Simulation summary

r²SCAN predicts that MgPd3B in P4/mbm, tetragonal has a unscreened plasma energy of free electrons of 4.13 eV, a lowest plasmon of 14.63 eV, a plasmonic quality −ε1/ε2 at 633 nm of 0.29, a sunlight absorbed by an opaque piece of 43 %, a daylight through a 10 nm film of 25 % and a width of hyperbolic range of 0.00 eV.

r²SCAN predicts that La3Cu2Al3 in Cmcm has a unscreened plasma energy of free electrons of 2.59 eV, a least unscreened plasma energy over polarisations of 2.39 eV, a lowest plasmon of 12.36 eV, a plasmonic quality −ε1/ε2 at 633 nm of 0.08, a sunlight absorbed by an opaque piece of 39 % and a daylight through a 10 nm film of 19 %.

r²SCAN predicts that Au7Zn3Ga in C2/m has a unscreened plasma energy of free electrons of 6.49 eV, a least unscreened plasma energy over polarisations of 5.94 eV, a plasmonic quality −ε1/ε2 at 633 nm of 1.3, a sunlight absorbed by an opaque piece of 22 %, a daylight through a 10 nm film of 25 % and a width of hyperbolic range of 0.00 eV.

r²SCAN gives LaPd5Sb2 in Immm a unscreened plasma energy of free electrons of 3.37 eV, a least unscreened plasma energy over polarisations of 2.94 eV, a lowest plasmon of 12.75 eV, a plasmonic quality −ε1/ε2 at 633 nm of 0.21, a sunlight absorbed by an opaque piece of 42 % and a daylight through a 10 nm film of 35 %.

r²SCAN predicts that CaIrInGa in C2/m, monoclinic has a unscreened plasma energy of free electrons of 4.46 eV, a least unscreened plasma energy over polarisations of 2.82 eV, a lowest plasmon of 13.67 eV, a plasmonic quality −ε1/ε2 at 633 nm of 0.09, a sunlight absorbed by an opaque piece of 42 % and a daylight through a 10 nm film of 32 %.

r²SCAN predicts that Y2Pt4AuSi3 in P-4m2, tetragonal has a unscreened plasma energy of free electrons of 4.52 eV, a least unscreened plasma energy over polarisations of 3.58 eV, a lowest plasmon of 16.88 eV, a plasmonic quality −ε1/ε2 at 633 nm of 0.51, a sunlight absorbed by an opaque piece of 41 % and a daylight through a 10 nm film of 43 %.

r²SCAN gives YAu2Al4Si in P4/nmm a unscreened plasma energy of free electrons of 4.30 eV, a least unscreened plasma energy over polarisations of 3.85 eV, a lowest plasmon of 15.12 eV, a sunlight absorbed by an opaque piece of 44 %, a daylight through a 10 nm film of 21 % and a width of hyperbolic range of 0.00 eV.

r²SCAN predicts that Li3Zn2 in R-3m, rhombohedral has a unscreened plasma energy of free electrons of 6.50 eV, a least unscreened plasma energy over polarisations of 4.59 eV, a lowest plasmon of 3.18 eV, a width of clear window above plasmon of 0.00 eV, a plasmonic quality −ε1/ε2 at 633 nm of 2.1 and a sunlight absorbed by an opaque piece of 23 %.

r²SCAN gives MgHfPdIn in F-43m, cubic a unscreened plasma energy of free electrons of 5.04 eV, a lowest plasmon of 12.69 eV, a plasmonic quality −ε1/ε2 at 633 nm of 0.14, a sunlight absorbed by an opaque piece of 45 %, a daylight through a 10 nm film of 41 % and a mean interband ε2 from 800 to 2500 nm of 28.

r²SCAN gives Sc4PdAgGa2 in R-3m, rhombohedral a unscreened plasma energy of free electrons of 3.53 eV, a lowest plasmon of 13.10 eV, a sunlight absorbed by an opaque piece of 49 %, a daylight through a 10 nm film of 36 %, a width of hyperbolic range of 0.00 eV and a mean interband ε2 from 800 to 2500 nm of 19.

r²SCAN gives Sc5Cu2Te in I4/mcm, tetragonal a unscreened plasma energy of free electrons of 1.52 eV, a least unscreened plasma energy over polarisations of 0.98 eV, a lowest plasmon of 14.39 eV, a plasmonic quality −ε1/ε2 at 633 nm of 0.07, a sunlight absorbed by an opaque piece of 46 % and a daylight through a 10 nm film of 34 %.

r²SCAN predicts that YPd5Ge in P4/mmm, tetragonal has a unscreened plasma energy of free electrons of 3.88 eV, a least unscreened plasma energy over polarisations of 3.59 eV, a lowest plasmon of 8.67 eV, an interband onset of 0.45 eV, a sunlight absorbed by an opaque piece of 46 % and a daylight through a 10 nm film of 17 %.

r²SCAN+rVV10 predicts that Rb3Ag2CdCl9 in P-3m1, trigonal has a unscreened plasma energy of free electrons of 1.70 eV, a least unscreened plasma energy over polarisations of 1.45 eV, a lowest plasmon of 1.89 eV, a width of clear window above plasmon of 3.14 eV, a sunlight absorbed by an opaque piece of 67 % and a daylight through a 10 nm film of 93 %.

r²SCAN predicts that YMg4Ag in Pmma, orthorhombic has a unscreened plasma energy of free electrons of 4.03 eV, a least unscreened plasma energy over polarisations of 3.38 eV, a lowest plasmon of 10.40 eV, a plasmonic quality −ε1/ε2 at 633 nm of 0.84, a sunlight absorbed by an opaque piece of 29 % and a daylight through a 10 nm film of 25 %.

r²SCAN predicts that Rb in I4/mmm, tetragonal has a unscreened plasma energy of free electrons of 3.82 eV, a lowest plasmon of 3.34 eV, an interband onset of 18.00 eV, a width of clear window above plasmon of 14.67 eV, a plasmonic quality −ε1/ε2 at 633 nm of 5.5 and a sunlight absorbed by an opaque piece of 16 %. Measurements on Rb (Im-3m) find a plasma energy of 3.65 eV (from optical plasma edge, core polarisation neglected).

r²SCAN predicts that MgMnNi2C in P4/mmm, tetragonal has a unscreened plasma energy of free electrons of 2.71 eV, a least unscreened plasma energy over polarisations of 2.59 eV, a lowest plasmon of 16.51 eV, a plasmonic quality −ε1/ε2 at 633 nm of 0.01, a sunlight absorbed by an opaque piece of 47 % and a daylight through a 10 nm film of 25 %.

r²SCAN gives SrMgAu4Sn2 in R-3m, rhombohedral a unscreened plasma energy of free electrons of 4.61 eV, a least unscreened plasma energy over polarisations of 2.76 eV, a lowest plasmon of 11.72 eV, a plasmonic quality −ε1/ε2 at 633 nm of 0.46, a sunlight absorbed by an opaque piece of 31 % and a daylight through a 10 nm film of 24 %.

r²SCAN predicts that Sc4NSe2S in P2/m, monoclinic has a unscreened plasma energy of free electrons of 2.96 eV, a least unscreened plasma energy over polarisations of 1.88 eV, a lowest plasmon of 19.15 eV, a sunlight absorbed by an opaque piece of 57 %, a daylight through a 10 nm film of 54 % and a width of hyperbolic range of 0.00 eV.

r²SCAN+rVV10 gives Sr2Sn2AsP in P4mm, tetragonal a unscreened plasma energy of free electrons of 4.08 eV, a least unscreened plasma energy over polarisations of 1.88 eV, a lowest plasmon of 12.59 eV, a sunlight absorbed by an opaque piece of 55 %, a daylight through a 10 nm film of 42 % and a width of hyperbolic range of 0.56 eV.

r²SCAN predicts that Pt2AuIn in I4/mmm, tetragonal has a unscreened plasma energy of free electrons of 6.63 eV, a least unscreened plasma energy over polarisations of 5.66 eV, a lowest plasmon of 19.43 eV, a plasmonic quality −ε1/ε2 at 633 nm of 0.15, a sunlight absorbed by an opaque piece of 37 % and a daylight through a 10 nm film of 27 %.

r²SCAN gives SrAuAl6 in P4/mmm, tetragonal a unscreened plasma energy of free electrons of 4.37 eV, a least unscreened plasma energy over polarisations of 3.96 eV, a lowest plasmon of 13.14 eV, a sunlight absorbed by an opaque piece of 42 %, a daylight through a 10 nm film of 16 % and a width of hyperbolic range of 0.00 eV.

r²SCAN predicts that TaRh3Zn2 in Cmmm, orthorhombic has a unscreened plasma energy of free electrons of 2.73 eV, a least unscreened plasma energy over polarisations of 2.30 eV, a lowest plasmon of 14.19 eV, a sunlight absorbed by an opaque piece of 48 %, a daylight through a 10 nm film of 23 % and a width of hyperbolic range of 0.00 eV.

r²SCAN gives NaPt5Ge2 in Immm a unscreened plasma energy of free electrons of 4.40 eV, a least unscreened plasma energy over polarisations of 3.83 eV, a lowest plasmon of 15.32 eV, a plasmonic quality −ε1/ε2 at 633 nm of 0.10, a sunlight absorbed by an opaque piece of 41 % and a daylight through a 10 nm film of 22 %.

r²SCAN gives HfZr3Sb2 in P-4m2, tetragonal a unscreened plasma energy of free electrons of 3.69 eV, a least unscreened plasma energy over polarisations of 2.36 eV, a lowest plasmon of 17.36 eV, a sunlight absorbed by an opaque piece of 45 %, a daylight through a 10 nm film of 24 % and a width of hyperbolic range of 0.00 eV.

r²SCAN gives Ca3LaIr2 in C2/m, monoclinic a unscreened plasma energy of free electrons of 2.37 eV, a least unscreened plasma energy over polarisations of 2.21 eV, a lowest plasmon of 10.12 eV, a plasmonic quality −ε1/ε2 at 633 nm of 0.03, a sunlight absorbed by an opaque piece of 46 % and a daylight through a 10 nm film of 30 %.

r²SCAN predicts that ZnIn2Ga8 in P4/mmm, tetragonal has a unscreened plasma energy of free electrons of 7.85 eV, a least unscreened plasma energy over polarisations of 6.10 eV, a lowest plasmon of 12.85 eV, a plasmonic quality −ε1/ε2 at 633 nm of 1.7, a sunlight absorbed by an opaque piece of 13 % and a daylight through a 10 nm film of 11 %.

r²SCAN gives LaZr2Pd9 in P4/mmm, tetragonal a unscreened plasma energy of free electrons of 3.31 eV, a least unscreened plasma energy over polarisations of 3.11 eV, a lowest plasmon of 9.69 eV, a sunlight absorbed by an opaque piece of 47 %, a daylight through a 10 nm film of 10 % and a width of hyperbolic range of 0.00 eV.

r²SCAN gives BaYAu2 in P4/mmm, tetragonal a unscreened plasma energy of free electrons of 4.53 eV, a least unscreened plasma energy over polarisations of 4.34 eV, a lowest plasmon of 9.99 eV, a plasmonic quality −ε1/ε2 at 633 nm of 0.29, a sunlight absorbed by an opaque piece of 42 % and a daylight through a 10 nm film of 51 %.

r²SCAN+rVV10 gives TiSe2 in P6_3mc, hexagonal a unscreened plasma energy of free electrons of 1.54 eV, a least unscreened plasma energy over polarisations of 0.22 eV, a lowest plasmon of 6.97 eV, an interband onset of 0.38 eV, a plasmonic quality −ε1/ε2 at 633 nm of 0.09 and a sunlight absorbed by an opaque piece of 58 %. When TiSe2 (P-3m1) is measured, the plasma energy is 0.992 eV (single crystal, in the basal plane, 300 K, Drude-Lorentz fit to infrared reflectance).

r²SCAN gives Ag2Al in P21/m a unscreened plasma energy of free electrons of 6.76 eV, a least unscreened plasma energy over polarisations of 6.66 eV, a lowest plasmon of 9.70 eV, a plasmonic quality −ε1/ε2 at 633 nm of 0.66, a sunlight absorbed by an opaque piece of 26 % and a daylight through a 10 nm film of 23 %.

r²SCAN gives La3Mg4Al2 in C2/m a unscreened plasma energy of free electrons of 2.66 eV, a least unscreened plasma energy over polarisations of 2.19 eV, a lowest plasmon of 11.28 eV, a plasmonic quality −ε1/ε2 at 633 nm of 0.24, a sunlight absorbed by an opaque piece of 39 % and a daylight through a 10 nm film of 23 %.

r²SCAN gives Ba2SrMg2In2 in R-3m, rhombohedral a unscreened plasma energy of free electrons of 1.24 eV, a least unscreened plasma energy over polarisations of 1.11 eV, a lowest plasmon of 9.70 eV, a plasmonic quality −ε1/ε2 at 633 nm of 0.32, a sunlight absorbed by an opaque piece of 43 % and a daylight through a 10 nm film of 28 %.